According to DFT-r2SCAN, orthorhombic ZrMo2O8 (-2% strain applied along the [001] axis) (remark: without LO-TO splitting) has a highest Γ-point phonon frequency of 1017 cm^-1.

Experiment gives unstrained BaMnGe (P4/nmm) an ordered moment of 3.7 μB (powder, for Mn, neutron diffraction). According to DFT (LDA), BaMnGe (space group P4/nmm) (biaxially strained by -1% in the (100) plane) has a near-Fermi-level density of states (DOS, window half-width ≈ 0.2 eV) of 1.162 states/eV per atom, a spin polarization P close to the Fermi level of -39.74 % and a largest on-site spin moment of 3.136 μ_B.

At the DFT-r2SCAN level, Mg2NiO3 (space group Immm) (-0.5% strain applied along the [100] axis) shows a net spin moment of 0.00 μ_B/atom.

At the DFT-HSE06 level, ScTiAg4 (space group P4/mmm) shows a net spin moment of 0.14 μ_B/atom.